DFT results

Experiment gives SiC (P63mc) a band gap of 2.86 eV (6H, 298 K, indirect). We ran PBEsol on 6H-SiC and found that its calculated band gap is 1.9 eV. When Sc2In3AlN6 [Cm] (-1.2% biaxial strain in the (001) plane) is calculated with MACE-MPA-0 (machine-learned potential), the volume is 12 Å³ per atom. We ran SCAN on trigonal MoW₃Se₄Te₄ [P3m1, No. 156] (remark: doubtful: it includes the strain energy of another functional's geometry) and found that its formation energy is -0.3 eV per atom. When trigonal WVC [P3m1, No. 156] (same cell size and shape as TaWC) is calculated with PBE, the mean distance to the nearest neighbour is 2.120 Å and the mean distance from the V site to its 3 nearest neighbours is 2.101 Å. Experiment gives SiO2 (P42/mnm) an optical gap of 8.75 eV (single crystal, 290 K, optical absorption threshold). We ran PBE0 on alpha-cristobalite SiO₂ [P4₁2₁2, No. 92] and found that its calculated smallest direct gap is 8.086 eV. When monoclinic ordered InSe₀.₂₅S₀.₇₅ [Pm, No. 6] is calculated with PBEsol, the bulk modulus is 33 GPa. When tetragonal HfZrSr₂O₆ [P4/mcc, No. 124] is calculated with HSE06@PBE, the calculated band gap is 5.8 eV. When trigonal Zr₂HfS₆ [P-3m1, No. 164] (-2.4% isotropic strain within the (10-10) plane) is calculated with LDA, the energy relative to the unstrained cell is 12.89 meV/atom and the mean in-plane stress, positive in tension is -4.691 GPa. We ran MACE-MPA-0 (machine-learned potential) on Sn2Pb4Se3Te3 [Cm] (remark: without LO-TO splitting) and found that its highest zone-center phonon frequency is 123 cm⁻¹. When unstrained NaCl (NaCl structure, Fm-3m) is measured, the band gap is 8.6 eV. When rocksalt NaCl [Fm-3m, No. 225] (uniaxial strain ∥ [001]: +2%, transverse dimensions constant) is calculated with LDA, the calculated smallest direct gap is 4.889 eV. When rhombohedral AlFeBi₂O₆ [R3, No. 146] (shear strain of +1.12% between the [0001] and [11-20] directions) is calculated with PBEsol, the calculated band gap is 0.8 eV. When SnSi3Ge4 [Pmm2] (+1% biaxial strain in the (001) plane) is calculated with PET-OMat-S (machine-learned potential), the volume is 24 Å³ per atom. We ran PBEsol on tetragonal Al₂TiLa₃O₉ [P4/mmm, No. 123] (+1% isotropic strain within the (001) plane) and found that its volume is 11 Å³ per atom. We ran LDA on hexagonal VInTe₄ [P-6m2, No. 187] (AFM stacking of FM (0001) layers) and found that its net magnetic moment is 0.0 μB per atom. We ran PBE on orthorhombic Zr₂PbBaO₆ [Pmm2, No. 25] and found that its mean electron effective mass is 0.63 electron masses. When hexagonal Al₃Zr₃C₅ [P6₃/mmc, No. 194] is calculated with PBEsol, the volume is 12 Å³ per atom. We ran LDA on tetragonal ordered Ga₀.₅Al₀.₅Bi [P-4m2, No. 115] (uniaxial strain ∥ [001]: +2%, transverse dimensions constant) (remark: without LO-TO splitting) and found that its highest zone-center phonon frequency is 293 cm⁻¹. When hexagonal WPI [P-6m2, No. 187] (4 GPa) is calculated with PBE+D3(BJ), the volume is 19 Å³ per atom. When TaNbIr2 [P4/mmm] is calculated with r2SCAN (remark: doubtful), the mean Fermi velocity is 5.549 10⁵ m/s. We ran PBE on orthorhombic FeAuOTe [Cmme, No. 67] (-1.5% isotropic strain within the (001) plane) and found that its longest distance from Te to its first shell of neighbours is 2.890 Å and its strain normal to the (001) plane is 0.746 %. When AlN (P63mc) is measured, the density is 3.25 g/cm³ (ceramic) and a = 3.112 Å (wurtzite). We ran PBE on 2H-AlN and found that its density is 3.201 g/cm³, its mean distance to the nearest neighbour is 1.902 Å, its lattice constant a is 3.129 Å, its lattice constant c is 5.016 Å and its mean distance from the Al site to its 4 nearest neighbours is 1.905 Å. When tetragonal Zn₆MoV [P4/mmm, No. 123] (+0.8% isotropic strain within the (100) plane) is calculated with PET-MAD-S 1.6 (machine-learned potential), the volume is 14 Å³ per atom. When a two-dimensional structure of HfSTe is calculated with r2SCAN+D3(BJ)-ATM, the calculated band gap is 0.2 eV. When orthorhombic Ti₂SnPb₃O₉ [Cmmm, No. 65] is calculated with SevenNet-0+D3(BJ) (machine-learned potential) (remark: without LO-TO splitting), the highest zone-center phonon frequency is 762 cm⁻¹.